| crystal | space group | system | method | remark | result | expt. |
|---|---|---|---|---|---|---|
| SnZrSe4 | C2/m, #12 | atomically thin sheet, thickness of 4 layers | PBE+D3(BJ) | - | mean nearest-neighbour distance 2.700 angstrom; thickness t measured between outermost atomic centres 21.25 angstrom; average interlayer spacing 6.013 angstrom | - |
| FeNiB2 | Amm2 | (010) surface, 5.8 Å film | DFT-PBE | - | mean nearest-neighbour distance 1.917 angstrom; slab thickness between the outermost nuclei 4.263 angstrom; smallest interatomic separation 1.731 angstrom | - |
| Ge3SSeTe | Cm, #8 | Sb atom occupying a Se lattice site (SbSe), substitution level 1/4 | DFT-PBE | - | substitution energy E_sub 1.13 eV | - |
| zincblende HfC | - | - | DFT-PBE | - | computed max. energy gap near E_F 0.265 eV; computed E_gap (HOMO-LUMO) 0.265 eV | - |
| fluorite-type CoSi2 (111) surface | - | film 15.3 angstroms in thickness | vdW-DF-cx | doubtful: it includes the strain energy of another functional's geometry | surface energy γ 1.83 J/m2 | - |
| GeTe | - | atomically thin sheet | DFT-PBE | - | E_vac − E_CBM 3.37 eV | - |
| ThAs | Pm-3m, #221 | - | DFT-r2SCAN | - | length of lattice vector a 3.651 angstrom; ρ_calc 10.47 g/cm³; mean nearest-neighbour distance 3.162 angstrom; mean separation ⟨d⟩ between arsenic and its 8 closest neighbors 3.162 angstrom | - |
| stishovite (SiO2) | P42/mnm, #136 | - | DFT (LDA) | - | computed max. energy gap near E_F 5.635 eV; computed E_gap (HOMO-LUMO) 5.635 eV | optical gap 8.75 eV (single crystal, 290 K, optical absorption threshold) |
| InGa3Se4 | Cm | - | SevenNet-0+D3(BJ) (machine-learned potential) | - | ΔE_f -0.55 eV per atom | - |
| GaAlN2 | P3m1 | neutral N-on-Al antisite, 36-atom cell, from the pure elements | PET-OMat-S (machine-learned potential) | - | formation energy E_f 8.85 eV | - |
| 6H-ZnS (10-10) surface | P63mc, #186 | film 7.8 angstroms in thickness | DFT (LDA) | - | ionization potential 5.11 eV | ZnS (phase not stated): ionisation energy 7.5 eV |
| ordered Sn0.25Si0.75 | Cm, #8 | - | DFT-HSE06 | - | computed bandgap 0.69 eV | - |
| ordered W0.5Mo0.5O3 | Pm, #6 | - | vdW-DF-C09 | - | ΔE_f -2.15 eV per atom | - |
| Al2InP2As | P3m1, #156 | O atom occupying a P lattice site (OP) (next to 1 Al and 3 In), substitution level 1/8 | DFT-PBEsol | doubtful | substitution energy E_sub -1.68 eV | - |
| PdPtSi | I-4m2, #119 | - | DFT-PBEsol | - | ΔE_f -0.72 eV per atom | - |
| LuNaO2 | I41/amd, #141 | - | DFT-PBE | - | ΔE_f -2.86 eV per atom | - |
| NbSTe | R3m | sheet, 2 layers | vdW-DF-C09 | - | density of states within about 0.2 eV of the Fermi energy 0.861 states/eV per atom | - |
| CsHg2 | Fd-3m | - | SCAN | doubtful | density of states within about 0.4 eV of the Fermi energy 0.684 states/eV per atom | - |
| AgAl | P4/mmm, #123 | neutral vacant Ag site (VAg) (next to 8 Ag and 4 Al), Ag-rich environment, 24 atoms per supercell | DFT-r2SCAN | doubtful | formation energy E_f 0.72 eV | - |
| MoW2N3 (11-20) surface | P-6m2, #187 | film 7.1 angstroms in thickness | DFT-PBEsol | - | electron work function 4.56 eV | - |
| Zn3Hg2S2Se3 | Cm, #8 | neutral vacant Hg site (VHg) (next to 3 S and 1 Se), 30-atom supercell | DFT-r2SCAN | - | computed max. energy gap near E_F 0.901 eV; computed E_gap (HOMO-LUMO) 0.000 eV | - |
| FeAs2 | Pnnm | (010) surface, 11.7 Å film | DFT-PBE | - | electron work function 4.77 eV | - |
| ordered Ge0.5Si0.5O2 (110) surface | I41md, #109 | film 8.6 angstroms in thickness | DFT-PBEsol | - | ionization potential 8.43 eV | - |
| zincblende BP | F-43m, #216 | neutral P on the B site (PB), B-rich environment, 32 atoms per supercell | MACE-MPA-0 (machine-learned potential) | - | formation energy E_f 2.78 eV | - |
| SnZrS4 | P2/m, #10 | atomically thin sheet, layer number N = 1 | PBE+D3(BJ) | - | ionization potential 6.54 eV | - |
| Pd2TeSe3 | P21 | - | DFT-PBE | doubtful: it includes the strain energy of another functional's geometry | ΔE_f -0.20 eV per atom | - |
| MgZnTe2 | P3m1 | neutral Mg vacancy, 36-atom cell | DFT-PBEsol | - | mean outward relaxation of the nearest neighbours around the defect -0.301 angstrom; maximum host-atom displacement 0.343 angstrom | - |
| ordered In0.8Ga0.2Sb | R3m, #160 | - | DFT-PBE | - | length of lattice vector a 4.636 angstrom; length of lattice vector c 56.78 angstrom | - |
| ordered Sn0.5Si0.5C (11-20) surface | R3m, #160 | film 8.3 angstroms in thickness | DFT-PBEsol | - | surface energy γ 2.08 J/m2 | - |
| Hf3TiAl2C2 | P3m1 | Zr substituting for Ti, 1 in 4 | DFT-PBE | - | density of states within about 0.4 eV of the Fermi energy 0.342 states/eV per atom | - |
| ordered Sb2Se1.5Te1.5 | C2/m, #12 | atomically thin sheet, layer number N = 1 | PBE+D3 | - | E_vac − E_CBM 4.29 eV | - |
| Ag3Cu | Pm-3m, #221 | - | DFT-PBEsol | - | polycrystalline transverse sound velocity 2.038 km s⁻¹; θ_D^el 274.1 K | - |